1. hexagonal Nb2Fe3Si [P63/mmc, No. 194]: r²SCAN volume 13.4 Å³ per atom
2. CdI2-type SiS2 [P-3m1, No. 164]: rev-vdW-DF2 density 2.80 g/cm³, energy above competing phases 59 meV/atom [observed: SiS2 (orthorhombic, Ibam): density 2.04 g/cm³]
3. NiCrO3 [R-3]: r²SCAN+rVV10 density 5.66 g/cm³, energy above competing phases 23 meV/atom, cohesive energy 5.25 eV/atom, states at Fermi level 0.21 per eV per atom
4. Na3CrF6 [P-31c]: r²SCAN+U calculated band gap 4.29 eV
5. monoclinic Li5ReO6 [C2/m, No. 12]: r²SCANh volume 8.5 Å³ per atom [observed: volume 8.70 Å³/atom (diffraction)]
6. Cu2MnAl Heusler alloy [Fm-3m]: r²SCAN density 6.74 g/cm³, cohesive energy 3.88 eV/atom, states at Fermi level 0.303 per eV per atom [observed: density 6.6 g/cm³ (β, ordered Heusler, calculated from X-ray structure)]
7. MnVO4 [I41md]: HSE formation energy -2.12 eV per atom
8. K2FeBr4 [P-1]: r²SCAN+U+rVV10 density 3.31 g/cm³, energy above competing phases 29 meV/atom